{"formula": "MgO4V2", "sg": "I4_1/amd, no. 141", "case": "at 2.5 GPa", "xc": "N12", "largest spin moment on one atom [μB]": 1.519, "experimental value": "MgO4V2 (I41/amd) at ambient pressure: ordered moment = 0.7 μB (for V, neutron diffraction)"}
{"formula": "MnNb2O6", "sg": "P4_2/mnm, no. 136", "case": "on the lattice of CuNb2O6", "xc": "HSE12", "largest spin moment on one atom [μB]": 4.380}
{"formula": "CrMg2N4Ta", "sg": "P2/m, no. 10", "xc": "DFT (r2SCAN)", "largest spin moment on one atom [μB]": 2.685}
{"formula": "CoRh4Si2", "sg": "R-3m, no. 166", "case": "spins parallel", "xc": "DFT (r2SCAN)", "largest spin moment on one atom [μB]": 2.142}
{"formula": "BaF6NaV", "sg": "P312, no. 149", "case": "+0.5% biaxial strain in the (0001) plane", "xc": "DFT-PBEsol", "largest spin moment on one atom [μB]": 1.798, "energy relative to the unstrained cell [meV/atom]": 0.047, "mean in-plane stress, positive in tension [GPa]": 0.305}
{"formula": "CoFe3Ni4", "sg": "P4/mmm, no. 123", "case": "+4.5% shear strain between [100] and [001]", "xc": "DFT-PBEsol", "largest spin moment on one atom [μB]": 2.508, "shear stress [GPa]": 6.611}
{"formula": "CdMnTe2", "sg": "Cm, no. 8", "case": "-2% biaxial strain in the (001) plane", "xc": "DFT-PBEsol", "largest spin moment on one atom [μB]": 4.083, "energy relative to the unstrained cell [meV/atom]": 5.222, "mean in-plane stress, positive in tension [GPa]": -1.308}
{"formula": "F6KLiV", "sg": "P312, no. 149", "xc": "OFR2", "largest spin moment on one atom [μB]": 0.938}
{"formula": "γ-MnO2", "sg": "C2/m, no. 12", "xc": "hybrid DFT (HSE06)", "remark": "not the ground state", "largest spin moment on one atom [μB]": 2.757, "experimental value": "MnO2 (P42/mnm): ordered moment = 2.34 μB (for Mn)"}
{"formula": "Ca2I6Mn", "sg": "P-31m, no. 162", "case": "at 1 GPa", "xc": "MVS", "largest spin moment on one atom [μB]": 4.504}
{"formula": "ClCrS", "sg": "P3m1, no. 156", "case": "at 6 GPa", "xc": "hybrid DFT (HSE06)", "largest spin moment on one atom [μB]": 2.795}
{"formula": "GdOCl", "sg": "P4/nmm", "xc": "hybrid DFT (HSE06)", "largest spin moment on one atom [μB]": 6.848}
{"formula": "Cr3GaMn2S8", "sg": "R-3m, no. 166", "xc": "hybrid DFT (HSE06)", "remark": "not the ground state", "largest spin moment on one atom [μB]": 4.443}
{"formula": "Ba2LaO6Ru", "sg": "R-3, no. 148", "case": "+0.8% uniaxial strain along [1-100]", "xc": "vdW-DF2", "largest spin moment on one atom [μB]": 1.907, "experimental value": "unstrained Ba2LaO6Ru (P-1): ordered moment = 1.96 μB (powder, for Ru, neutron diffraction)"}
{"formula": "Eu3SnTe5Zn", "sg": "R3m, no. 160", "case": "at 0.5 GPa", "xc": "hybrid DFT (HSE06)", "largest spin moment on one atom [μB]": 6.966}
{"formula": "EuGeLi2S4", "sg": "I-42m, no. 121", "xc": "DFT-PBEsol", "largest spin moment on one atom [μB]": 6.605}
{"formula": "C10H24Cu2N4O8", "sg": "P-1", "case": "at 0.5 GPa", "xc": "HSE06+D3(BJ)", "remark": "not the ground state", "largest spin moment on one atom [μB]": 0.720}
{"formula": "Fe2O7P2", "sg": "P2_1/c, no. 14", "xc": "DFT (r2SCAN)", "largest spin moment on one atom [μB]": 3.705}
{"formula": "BaDyIO6", "sg": "P312, no. 149", "xc": "DFT-PBEsol", "largest spin moment on one atom [μB]": 4.849}
{"formula": "CuFeO6Sb2", "sg": "R3, no. 146", "xc": "LDA+U", "largest spin moment on one atom [μB]": 4.051}
{"formula": "TbTlS2", "sg": "R-3m", "xc": "DFT-PBEsol", "largest spin moment on one atom [μB]": 5.767}
{"formula": "CoS5U2", "sg": "C2/c, no. 15", "case": "+1.5% biaxial strain in the (001) plane", "xc": "hybrid DFT (HSE06)", "largest spin moment on one atom [μB]": 1.896, "energy relative to the unstrained cell [meV/atom]": 2.960, "mean in-plane stress, positive in tension [GPa]": 1.572}
{"formula": "Si8Ta6VZr3", "sg": "P1, no. 1", "xc": "hybrid DFT (HSE06)", "remark": "doubtful", "largest spin moment on one atom [μB]": 2.075}
{"formula": "O4TiV", "sg": "I4_1md, no. 109", "case": "-1% uniaxial strain along [100]", "xc": "MGGAC", "largest spin moment on one atom [μB]": 1.037}